Computed values

Mg5ZnO6 (Cmmm, #65) (under 2.5 GPa) was studied in PBEsol (remark: without LO-TO splitting), where its maximum zone-center phonon frequency (no LO-TO splitting) equals 569 cm⁻¹.
Within PBEsol, Y2Sc5GaN8 (P4/mmm) (remark: without LO-TO splitting) is found to have a maximum zone-center phonon frequency (no LO-TO splitting) of 631 cm⁻¹.
RuCoNi2Si8 (P4mm, #99) was studied in PET-OMat-S (machine-learned potential) (remark: without LO-TO splitting), where its maximum zone-center phonon frequency (no LO-TO splitting) equals 375 cm⁻¹.
Within PET-OMat-S (machine-learned potential), Ti2IrNiSi2 (P21/m, #11) (remark: without LO-TO splitting) is found to have a maximum zone-center phonon frequency (no LO-TO splitting) of 412 cm⁻¹.
AlN (F-43m) was studied in r²SCAN (remark: without LO-TO splitting), where its maximum zone-center phonon frequency (no LO-TO splitting) equals 664 cm⁻¹. Measurements on AlN (F-43m) find a highest zone-centre phonon of 646 cm⁻¹ (film, infrared spectroscopic ellipsometry).
Within MACE-MPA-0 (machine-learned potential), Ag3NbO4 (C2/c) (remark: without LO-TO splitting) is found to have a maximum zone-center phonon frequency (no LO-TO splitting) of 684 cm⁻¹.
K2WAgBr6 (Fm-3m, #225) was studied in PET-OMat-S (machine-learned potential) (remark: without LO-TO splitting), where its maximum zone-center phonon frequency (no LO-TO splitting) equals 197 cm⁻¹.
CsRbSbTlCl6 (F-43m) was studied in PET-MAD-S 1.6 (machine-learned potential) (remark: without LO-TO splitting), where its maximum zone-center phonon frequency (no LO-TO splitting) equals 262 cm⁻¹.
Within PET-MAD-S 1.6+D3(BJ) (machine-learned potential), Bi5SbTe6 (P3m1, #156) (remark: without LO-TO splitting) is found to have a maximum zone-center phonon frequency (no LO-TO splitting) of 162 cm⁻¹.
Within LDA, TaAsBr (P-6m2, #187) (remark: without LO-TO splitting) is found to have a maximum zone-center phonon frequency (no LO-TO splitting) of 229 cm⁻¹.
Co2Pd3Si10 (I4/mmm, #139) was studied in MACE-MPA-0 (machine-learned potential) (remark: without LO-TO splitting), where its maximum zone-center phonon frequency (no LO-TO splitting) equals 353 cm⁻¹.
Within PET-OMat-S (machine-learned potential), wurtzite InN (P63mc, #186) (remark: without LO-TO splitting) is found to have a maximum zone-center phonon frequency (no LO-TO splitting) of 537 cm⁻¹. When InN (F-43m) is measured, the highest zone-centre phonon is 457 cm⁻¹ (film, Raman scattering).
Within PBEsol, GeSi3 (C2/m) (at 2 GPa) (remark: without LO-TO splitting) is found to have a maximum zone-center phonon frequency (no LO-TO splitting) of 512 cm⁻¹. Experimentally, Si0.75Ge0.25 (diamond-type random alloy, Fd-3m) has a highest zone-centre phonon of 502 cm⁻¹ (film, 300 K, Raman scattering).
CuPt-ordered GaP0.5As0.5 (R3m, #160) (uniaxial [0001] strain of +3%) was studied in MACE-MPA-0 (machine-learned potential) (remark: without LO-TO splitting), where its maximum zone-center phonon frequency (no LO-TO splitting) equals 321 cm⁻¹.
ordered Si0.5Sn0.5 (Pmma, #51) (uniaxial [010] strain of -2%) was studied in LDA (remark: without LO-TO splitting), where its maximum zone-center phonon frequency (no LO-TO splitting) equals 409 cm⁻¹.
Within rigid-ion Morse (force field), ZrGeSi2O8 (Pm, #6) (remark: without LO-TO splitting) is found to have a maximum zone-center phonon frequency (no LO-TO splitting) of 990 cm⁻¹.
Within PBEsol, Cs3BrI2 (P4/mmm, #123) ((001) biaxial strain, ε∥ = +1.5%, ε⊥ = 0) (remark: without LO-TO splitting) is found to have a maximum zone-center phonon frequency (no LO-TO splitting) of 84 cm⁻¹.
Within MACE-MPA-0 (machine-learned potential), L12 La3In (ε_biax = -1% in the (110) plane) (remark: without LO-TO splitting) is found to have a maximum zone-center phonon frequency (no LO-TO splitting) of 91 cm⁻¹.
Within PET-MAD-S 1.6 (machine-learned potential), InAlTe2 (R-3m) (remark: without LO-TO splitting) is found to have a maximum zone-center phonon frequency (no LO-TO splitting) of 265 cm⁻¹.
Al2NP (P3m1) (-1.5% biaxial strain in the (10-10) plane) was studied in PBE (remark: without LO-TO splitting), where its maximum zone-center phonon frequency (no LO-TO splitting) equals 651 cm⁻¹.
Within GFN1-xTB (tight binding), ordered PbSe0.5Te0.5 (P4mm, #99) (+1% [001] uniaxial strain, lateral dimensions fixed) (remark: without LO-TO splitting) is found to have a maximum zone-center phonon frequency (no LO-TO splitting) of 154 cm⁻¹.
Within PBE+D3(BJ), Al4Te2SeS (P3m1) (remark: without LO-TO splitting) is found to have a maximum zone-center phonon frequency (no LO-TO splitting) of 456 cm⁻¹.
Within CHGNet 0.3.0 (machine-learned potential), InGaAsSb (P3m1, #156) (strained +3% in shear between [0001] and [1-100]) (remark: without LO-TO splitting) is found to have a maximum zone-center phonon frequency (no LO-TO splitting) of 152 cm⁻¹.
KBiHf2O6 (Amm2, #38) was studied in MACE-MPA-0 (machine-learned potential) (remark: without LO-TO splitting), where its maximum zone-center phonon frequency (no LO-TO splitting) equals 751 cm⁻¹.